Simulation summary

Within GW (G₀W₀@r2SCAN), tetragonal Cu2CdGeSe4 (-3.6% biaxial strain in the (001) plane, other dimensions held) is found to have a theoretical band-gap energy of 0.66 eV. In the lab, unstrained Cu2CdGeSe4 (α, stannite type, I-42m) shows a band gap of 1.2 eV.

Within vdW-DF-C09, Ruddlesden–Popper Sr3Ti2O7 (I4/mmm) is found to have a theoretical minimum vertical band gap of 2.238 eV.

Within RPA@r2SCAN, CaY2P (R-3m) is found to have a ΔE_f of -0.83 eV atom⁻¹.

D03 Fe3Ge was studied in HSE, where its DOS within ~0.2 eV of E_F equals 0.749 states/eV per atom, its spin polarization near the Fermi level equals -71.98 % and its largest atomic spin magnetic moment equals 3.060 μ_B. When Fe3Ge (Pm-3m) is measured, the ordered moment is 2.2 μB (for Fe, magnetization and Mossbauer spectroscopy).